Task: estimate the HSE06 result for Ga3AlPAs3 (R3m).
Answer: volume 22.3 Å³ per atom

Task: estimate the HSE06 result for Ca3PdAg2 (P4/mmm).
Answer: volume 24.8 Å³ per atom

Q: What does r2SCAN+D3(BJ) give for SrBi2O4 (R-3m) (under uniaxial strain of +4.5% in the [11-20] direction) (remark: doubtful: this method may have relaxed the cell to another structure than the given one)?
A: The volume is 18.7 Å³ per atom.

Q: What does r²SCAN give for WAs2 (C2/m) (+2.4% biaxial strain in the (010) plane)?
A: The volume is 17.5 Å³ per atom.

Q: What does mBEEF give for Zr2Nb2AlGa (Cmcm)?
A: The volume is 18.9 Å³ per atom.

In the lab, Bi2O3 (P-421c) shows a volume of 16.88 Å³/atom (diffraction).
Task: estimate the HSE06 result for Bi2O3 (R-3c).
Answer: volume 16.3 Å³ per atom

Q: What does Stillinger-Weber (force field) give for Hg4Zn3Se2Te5 (R3m) (+2.4% biaxial strain in the (11-20) plane)?
A: The volume is 30.2 Å³ per atom.

Q: What does r2SCAN+D3(BJ) give for Tl2Ga2S3Te (P3m1) (at 1 GPa)?
A: The volume is 26.0 Å³ per atom.

Task: estimate the r2SCAN+D3(BJ) result for zirconium trisulphide (P21/m).
Answer: volume 20.8 Å³ per atom

Q: What does BEEF-vdW give for YZnPtGe2 (F222)?
A: The volume is 18.6 Å³ per atom.

Task: estimate the HSE12s result for CdZn4SSe4 (R3m).
Answer: volume 23.6 Å³ per atom

Task: estimate the PET-OMAD-S (machine-learned potential) result for SnHfSi2O8 (C2/m).
Answer: volume 10.0 Å³ per atom

Task: estimate the r²SCAN result for SrAuSi (P63/mmc).
Answer: volume 24.6 Å³ per atom

When unstrained FeSi2 (P4/mmm) is measured, the volume is 12.88 Å³/atom (diffraction).
Q: What does HSEsol give for linzhiite (iron disilicide) (under uniaxial strain of -1% in the [001] direction)?
A: The volume is 11.7 Å³ per atom.

Experiment gives unstrained InTaO4 (P2/c) a volume of 11.98 Å³/atom (diffraction).
Q: What does r²SCAN give for indium orthotantalate (Cmmm) (under uniaxial strain of +1% in the [100] direction)?
A: The volume is 12.5 Å³ per atom.

Task: estimate the HSE06+D3(BJ) result for Ga2SeS (R3m) (under uniaxial strain of +1% in the [1-100] direction).
Answer: volume 22.3 Å³ per atom

Q: What does PET-MAD-S 1.6 (machine-learned potential) give for Y2ScInN4 (P4mm) ((001) in-plane biaxial strain of -1%)?
A: The volume is 13.2 Å³ per atom.

Task: estimate the PBEsol result for SrCaAuAs (F-43m).
Answer: volume 24.7 Å³ per atom

Experimentally, RhGa (Pm-3m) has a volume of 13.55 Å³/atom (diffraction).
Task: estimate the HISS result for B2 RhGa (Pm-3m).
Answer: volume 13.3 Å³ per atom

Q: What does BEEF-vdW give for YWO4 (Cmmm) ((001) in-plane biaxial strain of -2%)?
A: The volume is 13.0 Å³ per atom.

Task: estimate the PBEsol result for WCo2Ni (P4/mmm).
Answer: volume 11.3 Å³ per atom

Q: What does PBEsol give for TiCr2CN2 (P3m1)?
A: The volume is 8.5 Å³ per atom.

Task: estimate the SevenNet-l3i5 (machine-learned potential) result for Na5PS (P4/mmm).
Answer: volume 22.2 Å³ per atom

Q: What does MEAM (force field) give for TiAlN2 (P4/mmm)?
A: The volume is 9.2 Å³ per atom.